DFT results

As2 Ge1 Pb1 [R3m] by PBEsol (remark: doubtful) => lattice constant c 18.35 Å
CuAg7O4 [R-3m], -2% biaxial strain in the (10-10) plane by PBE => lattice constant c 14.81 Å, density 6.907 g/cm³, mean distance to the nearest neighbour 2.025 Å, shortest distance from Ag to its first shell of neighbours 2.061 Å, longest distance from Ag to its first shell of neighbours 2.141 Å, strain normal to the (10-10) plane 3.423 %
ordered HgS0.8Te0.2 [I-4m2], (100) biaxial strain, ε = +2% by r²SCAN => lattice constant c 30.58 Å, density 7.346 g/cm³, mean distance to the nearest neighbour 2.624 Å, shortest distance from S to its first shell of neighbours 2.596 Å, longest distance from S to its first shell of neighbours 2.614 Å, strain normal to the (100) plane -1.994 %
Hg6 S2 Se1 Te3 [P31m], (10-10) biaxial strain, ε = -0.75% by PBEsol => lattice constant c 7.183 Å, density 7.917 g/cm³, mean distance to the nearest neighbour 2.625 Å, shortest distance from Te to its first shell of neighbours 2.760 Å, longest distance from Te to its first shell of neighbours 2.811 Å, strain normal to the (10-10) plane 0.925 %
Ga1 In1 O3 [R32], (10-10) biaxial strain, ε = +1.5% by PBEsol => lattice constant c 14.12 Å, density 6.772 g/cm³, mean distance to the nearest neighbour 2.032 Å, shortest distance from O to its first shell of neighbours 1.976 Å, longest distance from O to its first shell of neighbours 2.110 Å, strain normal to the (10-10) plane -1.297 %
C2 Cr1 Ti1 [R-3m], (11-20) biaxial strain, ε = +1.5% by PBEsol => lattice constant c 14.64 Å, density 5.634 g/cm³, mean distance to the nearest neighbour 2.063 Å, shortest distance from C to its first shell of neighbours 2.043 Å, longest distance from C to its first shell of neighbours 2.143 Å, strain normal to the (11-20) plane -0.880 %
Fe2 Ga1 In1 O6 [P-3m1], (10-10) biaxial strain, ε = -1.5% by PBE => lattice constant c 12.01 Å, density 5.947 g/cm³, mean distance to the nearest neighbour 1.964 Å, shortest distance from Ga to its first shell of neighbours 2.096 Å, longest distance from Ga to its first shell of neighbours 2.102 Å, strain normal to the (10-10) plane -1.157 %
manganese selenide [R-3m], (11-20) biaxial strain, ε = +2% by PBEsol => lattice constant c 9.323 Å, density 5.845 g/cm³, mean distance to the nearest neighbour 2.655 Å, shortest distance from Mn to its first shell of neighbours 2.655 Å, longest distance from Mn to its first shell of neighbours 2.700 Å, strain normal to the (11-20) plane -1.477 % [experiment: unstrained MnSe (Fm-3m): density = 5.45 g/cm³]
HgZnSTe [R3m], +1% uniaxial strain along [11-20] by PBE => lattice constant c 42.80 Å, density 6.280 g/cm³, mean distance to the nearest neighbour 2.567 Å, shortest distance from Te to its first shell of neighbours 2.666 Å, longest distance from Te to its first shell of neighbours 2.811 Å, mean transverse strain -0.349 %
C1 Ga2 S1 [R3m] by PBEsol => lattice constant c 18.27 Å
Ca1 Mg2 Sb2 [P-3m1], (10-10) biaxial strain, ε = -1.2% by PBEsol => lattice constant c 7.364 Å, density 4.040 g/cm³, mean distance to the nearest neighbour 2.901 Å, shortest distance from Ca to its first shell of neighbours 3.195 Å, longest distance from Ca to its first shell of neighbours 3.222 Å, strain normal to the (10-10) plane 0.780 % [experiment: unstrained Ca1 Mg2 Sb2 (Al2CaSi2 type, P-3m1): density = 3.95 g/cm³ (direct density measurement); unstrained Ca1 Mg2 Sb2 (P-3m1): a = 4.66, c = 7.58 Å (diffraction)]
hP12-tungsten diboride [P63/mmc], (10-10) biaxial strain, ε = -1% by PBE => lattice constant c 13.92 Å, density 12.47 g/cm³, mean distance to the nearest neighbour 1.931 Å, shortest distance from B to its first shell of neighbours 1.733 Å, longest distance from B to its first shell of neighbours 1.860 Å, strain normal to the (10-10) plane 0.549 % [experiment: unstrained WB2 (P63/mmc): c = 13.867 Å (powder, 300 K, X-ray diffraction); unstrained WB2 (hexagonal): density = 12.75 g/cm³]